Computed values

## orthorhombic germanium selenide, two-dimensional (2D) nanosheet, 4-layer
WC results
ionization energy: 4.57 eV
measured: GeSe (orthorhombic (GeS-type, Pnma)): ionisation energy 5.47 eV (photoemission)

## arsenic(III) oxide (As₂O₃) (Fdd2), two-dimensional (2D) nanosheet, 1 layer thick
HSE06@PBE results
ionization energy: 6.82 eV

## Cu₃InO₂ (R-3m), (0001) surface plane, 6.5 Å slab
RPBE results
ionization energy: 4.52 eV

## pyrite FeS2 (Pa-3), (001) surface, 5.3 Å film
GGA-PBE results
remark: doubtful
ionization energy: 4.83 eV

## Ir4Ni2Pd2Ge3Si5 (Pm)
r²SCAN results
formation enthalpy: -0.52 eV per atom

## ordered In₀.₅Al₀.₅P (P3m1), neutral vacancy on the indium sublattice (site 1 of 2), supercell of 32 atoms
PBE+D4 results
remark: doubtful
total spin magnetic moment of the cell: 1.044 μ_B

## RhIr₃ (I4/mmm), (100) surface plane, 5.7 Å slab
DFT-LDA results
density of states within about 0.2 eV of the Fermi energy: 1.298 states/eV per atom

## CdBa₃F₈ (Pm), lutetium dopant on a barium site (site 1 of 3), 1/6 substitution
GGA-PBEsol results
calculated HOMO-LUMO gap: 0.000 eV